First-principles data

GePb<sub>2</sub>Si<sub>7</sub> in #160 was studied in DFT-PBEsol (remark: without LO-TO splitting), where its top zone-centre optical mode equals 461 1/cm.

1T-PtTe<sub>2</sub> (-0.5% uniaxial strain along [11-20]) was studied in DFT-HSE06 (remark: without LO-TO splitting), where its top zone-centre optical mode equals 177 1/cm.

Within DFT-r2SCAN, Ba<sub>2</sub>O<sub>5</sub>Y<sub>2</sub> in #12 (-1.5% uniaxial strain along [100]) (remark: without LO-TO splitting) is found to have a top zone-centre optical mode of 516 1/cm.

Within r2SCAN+D3(BJ)-ATM, Rb₃KI₄ in Cmmm (-1% biaxial strain in the (001) plane) (remark: without LO-TO splitting) is found to have a top zone-centre optical mode of 110 1/cm.

CuP<sub>2</sub>Te<sub>2</sub>Tl<sub>3</sub> in #115 (on the lattice of CuIn3P2Te2) was studied in DFT-PBEsol (remark: without LO-TO splitting), where its top zone-centre optical mode equals 294 1/cm.

Ag<sub>2</sub>CuO<sub>4</sub>Sb in #1 was studied in SevenNet-0 (machine-learned potential) (remark: without LO-TO splitting), where its top zone-centre optical mode equals 641 1/cm.

AlGa<sub>2</sub>InO<sub>6</sub> in #148 (at 2.5 GPa) was studied in DFT-PBEsol (remark: without LO-TO splitting), where its top zone-centre optical mode equals 690 1/cm.

B20 AlPt in #198 (+2.25% shear strain between [110] and [001]) was studied in DFT-PBEsol (remark: without LO-TO splitting), where its top zone-centre optical mode equals 349 1/cm.

Within DFT-PBEsol, Zr4Si2CN in P-3m1 (on the lattice of Ti4Si2CN) (remark: without LO-TO splitting) is found to have a top zone-centre optical mode of 733 1/cm.

Zr8Pt2AgAu in I4/mmm (-0.8% biaxial strain in the (100) plane) was studied in MACE-MPA-0 (machine-learned potential) (remark: without LO-TO splitting), where its top zone-centre optical mode equals 218 1/cm.

MgP<sub>2</sub> in #33 was studied in PET-OMAD-S (machine-learned potential) (remark: without LO-TO splitting), where its top zone-centre optical mode equals 455 1/cm.

Within DFT-r2SCAN, Cl<sub>4</sub>F<sub>2</sub>Rb<sub>2</sub>Sn in #12 (on the lattice of Rb2GeF2Cl4) (remark: without LO-TO splitting) is found to have a top zone-centre optical mode of 537 1/cm.

Within DFT-r2SCAN, vacancy-ordered double perovskite Br<sub>6</sub>Cs<sub>2</sub>Pt (remark: without LO-TO splitting) is found to have a top zone-centre optical mode of 225 1/cm.

Within DFT-PBEsol, CoGa<sub>4</sub>Ge<sub>4</sub>Ni<sub>3</sub> in #121 (-3.6% uniaxial strain along [110]) (remark: without LO-TO splitting) is found to have a top zone-centre optical mode of 271 1/cm.

Within DFT-r2SCAN, MgNi<sub>3</sub>S<sub>4</sub> in #215 (+3% shear strain between [001] and [110]) (remark: without LO-TO splitting) is found to have a top zone-centre optical mode of 467 1/cm.

GaTi<sub>2</sub>Zn in #139 was studied in MACE-MPA-0 (machine-learned potential) (remark: without LO-TO splitting), where its top zone-centre optical mode equals 254 1/cm.

AlBa<sub>2</sub>Cd<sub>2</sub>GaZn<sub>4</sub> in #38 was studied in PET-MAD-S 1.6 (machine-learned potential) (remark: without LO-TO splitting), where its top zone-centre optical mode equals 229 1/cm.

Within DFT-HSE06, MgScIrRh in F-43m (remark: without LO-TO splitting) is found to have a top zone-centre optical mode of 315 1/cm.

Within DFT-r2SCAN, CsCu<sub>3</sub>S<sub>2</sub> in #12 (remark: without LO-TO splitting) is found to have a top zone-centre optical mode of 321 1/cm.

Within DFT-r2SCAN, Pd3NaAg2O6 in P2/m (remark: without LO-TO splitting) is found to have a top zone-centre optical mode of 594 1/cm.

Ag2InGaTe4 in I-4 (at 4 GPa) was studied in DFT-HSE06 (remark: without LO-TO splitting), where its top zone-centre optical mode equals 222 1/cm.

rock-salt ScSe in Fm-3m (+1.5% biaxial strain in the (110) plane) was studied in SevenNet-l3i5 (machine-learned potential) (remark: without LO-TO splitting), where its top zone-centre optical mode equals 232 1/cm.

Within DFT-PBEsol, AlLa<sub>2</sub>O<sub>6</sub>Y in #148 (remark: without LO-TO splitting) is found to have a top zone-centre optical mode of 678 1/cm.

Within DFT-PBEsol, NNb<sub>3</sub> in #187 (on the lattice of Re3N) (remark: without LO-TO splitting) is found to have a top zone-centre optical mode of 728 1/cm.

LuSbSe in #139 was studied in DFT-r2SCAN (remark: without LO-TO splitting), where its top zone-centre optical mode equals 172 1/cm.

Al<sub>3</sub>AsInP<sub>3</sub> in #25 (-0.75% biaxial strain in the (001) plane) was studied in DFT-r2SCAN (remark: without LO-TO splitting), where its top zone-centre optical mode equals 455 1/cm.

Cu3Au-type Ir<sub>3</sub>Nb (+1% uniaxial strain along [111]) was studied in DFT-HSE06 (remark: without LO-TO splitting), where its top zone-centre optical mode equals 185 1/cm.

AgAu in #51 (on the lattice of PdAu) was studied in EAM (force field) (remark: without LO-TO splitting), where its top zone-centre optical mode equals 182 1/cm.

CaInSe2 in P4/mmm was studied in DFT (LDA) (remark: without LO-TO splitting), where its top zone-centre optical mode equals 206 1/cm.

Within MACE-MPA-0 (machine-learned potential), AgCuMgSnTe<sub>4</sub> in #82 (-1% uniaxial strain along [001]) (remark: without LO-TO splitting) is found to have a top zone-centre optical mode of 224 1/cm.

When unstrained O4ScV (I41/a) is measured, the highest zone-centre phonon is 826.1 cm⁻¹ (powder, Raman). scheelite-type O<sub>4</sub>ScV in #88 (+1.5% biaxial strain in the (001) plane, other dimensions held) was studied in DFT-r2SCAN (remark: without LO-TO splitting), where its top zone-centre optical mode equals 819 1/cm.

Within HSEsol, Cu<sub>2</sub>Ga<sub>2</sub>ScY in #164 (at 9 GPa) (remark: without LO-TO splitting) is found to have a top zone-centre optical mode of 274 1/cm.